rutile tin dioxide (space group P42/mnm), ε_[110] = -0.8%, uniaxial by DFT (PBEsol) (remark: without LO-TO splitting) → ω_max(Γ) 742 cm⁻¹; vs expt.: unstrained SnO2 (rutile, P42/mnm): highest zone-centre phonon = 782 cm⁻¹ (single crystal, B2g, Raman active)
Y2ScRh3Ni3In3 (space group Imm2), under biaxial strain of -0.5% in the (010) plane by HSE12s → theoretical bandgap energy 0.00 eV
ordered MgSe0.5Te0.5 (space group I-42d), P = 4.5 GPa by PET-MAD-S 1.6 (machine-learned potential) → cell volume per atom 27.2 Å³ per atom
AuSbSn (space group F-43m) by N12 (remark: without LO-TO splitting) → ω_max(Γ) 99 cm⁻¹
hafnium indium carbide (space group R3m) by DFT (PBEsol) → phonon resistivity ρ_ph perpendicular to c at T = 300 K 8.669 micro-ohm cm, ρ_ph(300 K) along c 74.30 micro-ohm cm, EPC constant λ 0.150, conduction-electron mean free path at 300 K 19.03 nm; vs expt.: Hf2InC (211 MAX phase, P63/mmc): resistivity = 55 μΩ cm (300 K); Hf2InC (P63/mmc): resistivity = 20 μΩ cm (polycrystal, 295 K)
In4Al2AsSb5 (space group P3m1), +2% biaxial strain in the (0001) plane, other dimensions held by DFT (r2SCAN) → minimum optical phonon frequency ω_min at the Γ point (imaginary modes negative) 26.15 cm⁻¹
GeSb2Se4 (space group R-3m), -2.25% [0001] uniaxial strain, lateral dimensions fixed by DFT (LDA) (remark: without LO-TO splitting) → ω_max(Γ) 212 cm⁻¹
TiAlC2 (space group P4/mmm) by BEEF-vdW → electronic DOS in a window of about ±0.2 eV centered on the Fermi energy 0.537 states/eV per atom, average Fermi velocity 4.238 10⁵ m/s
Pb4CdSTe4 (space group R-3m), +3% uniaxial strain along [1-100] by MACE-MPA-0 (machine-learned potential) (remark: without LO-TO splitting) → ω_max(Γ) 208 cm⁻¹
ordered Sn0.25Si0.75O2 (space group Immm) by HSE06+BSE → n at 589 nm including e–h interaction 1.853
aluminum monotelluride (space group R3m) by rev-vdW-DF2 → cell volume per atom 31.4 Å³ per atom
ordered Al0.5Ga0.5P0.5Sb0.5 (space group Pmc21) by TM → reciprocal of the direction-averaged inverse hole effective mass 0.261 mₑ, enthalpy of mixing ΔH_mix from the Pmc21 end members Al2PSb and Ga2PSb 6.142 meV atom⁻¹
alpha-lithium iodate by HISS → theoretical bandgap energy 5.94 eV; vs expt.: band gap = 4.43 eV (experimental indirect gap at room temperature)
LuAl2N3 (space group Imm2) by HSEsol → m_e* 0.46 mₑ
MgTi3N (space group Pm-3m) by DFT (r2SCAN) → formation enthalpy -0.79 eV per atom
Al3NPAs (space group Imm2), -0.5% uniaxial strain along [010] by r2SCAN0 → theoretical lowest direct band-gap energy E_dir 2.129 eV